Computed values

SiGe (space group Cc) by LDA -> calculated widest gap in the density of states around E_F 0.388 eV, calculated E_gap (HOMO-LUMO) 0.388 eV; vs measured: Si0.5Ge0.5 (alloy, amorphous): optical gap = 1.43 eV (film, hydrogenated a-Si,Ge:H, about 50 at.% Ge, magnetron sputtered, Tauc plot)
orthorhombic CGe₃Si₂ (space group Imm2, no. 44) by LDA -> bulk modulus 104 GPa
tetragonal CoCuP₂Y (space group I4̄m2, no. 119) by MACE-MPA-0 (machine-learned potential) -> G_VRH 54.97 GPa, aggregate Young's modulus Y (VRH) 139.4 GPa, elastic constant C11 226.7 GPa, elastic constant C12 73.47 GPa, elastic constant C13 60.85 GPa, elastic constant C33 113.1 GPa
Ga5AsSb4 (space group Cm), (010) surface, 4.3 Å film by r2SCAN+rVV10 -> calculated band-gap energy 1.2 eV; vs measured: bulk GaAs0.2Sb0.8 (alloy, F-43m): band gap = 0.68 eV (polycrystal, 300 K, optical)
SnBiSbSe4 (space group R3m), sheet, 1 layer by r2SCAN+rVV10 -> calculated band-gap energy 0.7 eV
rhombohedral Se₂SnZn (space group R3m, no. 160) by SevenNet-l3i5+D3(BJ) (machine-learned potential) -> bulk modulus 31 GPa
monoclinic MoSTe₃W (space group Cm, no. 8), 2D sheet, 3L by LDA (remark: doubtful) -> ionization energy 5.3 eV
monoclinic NbSe₄Y (space group P2/m, no. 10), point defect Mo_Nb, on 1 of 4 sublattice sites by rev-vdW-DF2 -> density of states within about 0.4 eV of the Fermi energy 0.358 states/eV per atom
monoclinic ordered Ge₁.₅Si₁.₅N₄ (space group Pm, no. 6), point defect S_N (site 3 of 8), on 1 of 16 sublattice sites by PBE+D3 (remark: doubtful: it includes the strain energy of another functional's geometry) -> substitutional energy 3.2 eV
tetragonal bismuth oxytelluride (space group I4/mmm, no. 139), (1 0 1)-oriented surface, thickness t = 3.8 Å by PBEsol -> surface formation energy 0.4 J/m²
AlInO3 (space group R3c) by LDA -> m_h* (harmonic average over directions) 2.618 m0
rhombohedral GeSb₂Se₄ (space group R3m, no. 160) by r2SCAN+rVV10 (remark: doubtful) -> calculated smallest direct gap 0.477 eV
Ti2O, (10-10) film, about 10 Å thick, with Ag for the outermost Ti by HSE06 (remark: doubtful: this k-mesh is coarse for a metal) -> electron work function 3.4 eV
W3Mo2 (space group C2/m), (100) surface, 19.5 Å film by PBE -> surface formation energy 3.4 J/m²
cubic NTi₃Zn₃ (space group Fd3̄m, no. 227), point defect V_Ti[0], vs. pure elements, 28 atoms/cell by PBE (remark: doubtful: it includes the strain energy of another functional's geometry) -> ΔE_f 3.4 eV
CsKAgGaF6 (space group F-43m) by PBE -> mean atomic volume 17 Å³/atom
hexagonal Cl₆CsNi₂Rb (space group P6̄m2, no. 187), point defect Fᵢ[0], cell size N_atoms = 30 by r2SCAN -> net spin magnetic moment per cell 11 Bohr magnetons, largest on-site spin moment 1.588 Bohr magnetons
tetragonal Al₂GaInN₄ (space group P4̄2m, no. 111) by HSE06@PBE -> calculated widest gap in the density of states around E_F 3.293 eV, calculated E_gap (HOMO-LUMO) 3.293 eV
rhombohedral Cd₇S₅Se₂ (space group R3m, no. 160), point defect V_Cd[0] (site 4 of 7), cell size N_atoms = 42 by PBE (remark: doubtful: the moment doesn't fit the electron count, so bands are partly filled on this k-mesh) -> calculated widest gap in the density of states around E_F 0.648 eV, calculated E_gap (HOMO-LUMO) 0.000 eV
AlB2-type yttrium diboride by r2SCAN+rVV10 -> density of states within about 0.2 eV of the Fermi energy 0.284 states/eV per atom, mean Fermi velocity ⟨v_F⟩ 6.587 10⁵ m/s
trigonal GeMg₄O₈Si (space group P3m1, no. 156), point defect Li_Mg (site 2 of 2), on 1 of 8 sublattice sites by PET-OMat-S (machine-learned potential) -> substitutional energy 3.8 eV
orthorhombic ordered Zr₀.₅Ti₀.₅O₂ (space group Pmc2₁, no. 26), point defect P_O (next to 2 Zr), doped with 6.25% phosphorus by PBEsol -> cell length a 3.838 Å, b-axis lattice constant 9.343 Å, lattice constant c 5.695 Å, average distance from the dopant site to its 2 nearest neighbors 2.588 Å, per-atom volume change ΔV/V_0 -7.600 %
rhombohedral graphite (C) (space group R-3m), O substituting for C, 1 in 32 by GFN1-xTB (tight binding) -> calculated widest gap in the density of states around E_F 0.443 eV, calculated E_gap (HOMO-LUMO) 0.242 eV; vs measured: undoped C (phase not stated): band gap = 5.5 eV (indirect)
hexagonal niobium(IV) carbide (space group P6₃/mmc, no. 194) by PBE -> mean atomic volume 13 Å³/atom; vs measured: NbC (Fm-3m): volume = 11.16 Å³/atom (diffraction)